Q: What does HSE give for Ga2ZrSe4 [R3m]?
A: The atomic volume is 25.5 Å³/atom.

Task: estimate the r²SCAN result for HfFe [Fd-3m].
Answer: atomic volume 16.5 Å³/atom

Task: estimate the r²SCAN result for ScTa12As8S8 [R3m].
Answer: atomic volume 18.1 Å³/atom

Q: What does GGA-PBEsol give for TaS [P-6m2]?
A: The atomic volume is 15.0 Å³/atom.

Task: estimate the r2SCAN+D4 result for Lu2Se3 [C2/m].
Answer: atomic volume 26.9 Å³/atom

Task: estimate the r2SCAN+D4 result for SeO2 [P2_12_12_1].
Answer: atomic volume 14.7 Å³/atom
Experimentally, SeO2 (P42/mbc) has a volume of 14.58 Å³/atom (139 K, diffraction).

Task: estimate the r2SCAN+U result for FeIn2SnO6 [Ibca].
Answer: atomic volume 12.5 Å³/atom

Q: What does r²SCAN give for Sc3PdCu [P4/nmm]?
A: The atomic volume is 19.0 Å³/atom.

Task: estimate the r²SCAN result for Ca2Pd6B [Fm-3m].
Answer: atomic volume 15.9 Å³/atom

Q: What does r²SCAN give for Ti2CuZnGe2 [Pmn2_1]?
A: The atomic volume is 14.8 Å³/atom.

Task: estimate the GGA-PBEsol result for Ca3Ir8Ge4As4 [P4/mmm].
Answer: atomic volume 18.6 Å³/atom

Q: What does r²SCAN give for NaW3CN3 [P-3m1]?
A: The atomic volume is 10.5 Å³/atom.

Task: estimate the BEEF-vdW result for TiCoGa5 [P4/mmm].
Answer: atomic volume 15.7 Å³/atom

Q: What does HSE give for In2(TeO3)3 [P6_3/m]?
A: The atomic volume is 17.4 Å³/atom.

Task: estimate the HSEsol result for Ba23AgW7TcO48 [F-43m].
Answer: atomic volume 16.7 Å³/atom

Q: What does HSE give for Ca2P2Se6 [R-3]?
A: The atomic volume is 30.2 Å³/atom.
As measured, Ca2P2Se6 (P21/c) has a volume of 24.90 Å³/atom (diffraction).

Q: What does r2SCAN+rVV10 give for Li3Cd20SbSe24 [R3]?
A: The atomic volume is 27.9 Å³/atom.

Q: What does r²SCAN give for SnIrI5 [P-1] (no spin)?
A: The atomic volume is 42.5 Å³/atom.

Task: estimate the HSE06+D3 result for AgIn3Sb2Te2 [P-4m2].
Answer: atomic volume 32.9 Å³/atom

Task: estimate the HSE result for Lu2UTiO8 [C2].
Answer: atomic volume 12.2 Å³/atom

Task: estimate the r2SCAN+rVV10 result for Bi3SbS6 [Pmc2_1].
Answer: atomic volume 25.0 Å³/atom

Task: estimate the r2SCAN0 result for YMg16Si7O31F [R3m].
Answer: atomic volume 9.6 Å³/atom

Q: What does r²SCAN give for Ti3VC4 [Pm-3m]?
A: The atomic volume is 9.8 Å³/atom.

Q: What does HSE give for orthorhombic-I HfO2 [Pbca]?
A: The atomic volume is 11.1 Å³/atom.
In the lab, it shows a volume of 11.04 Å³/atom (diffraction).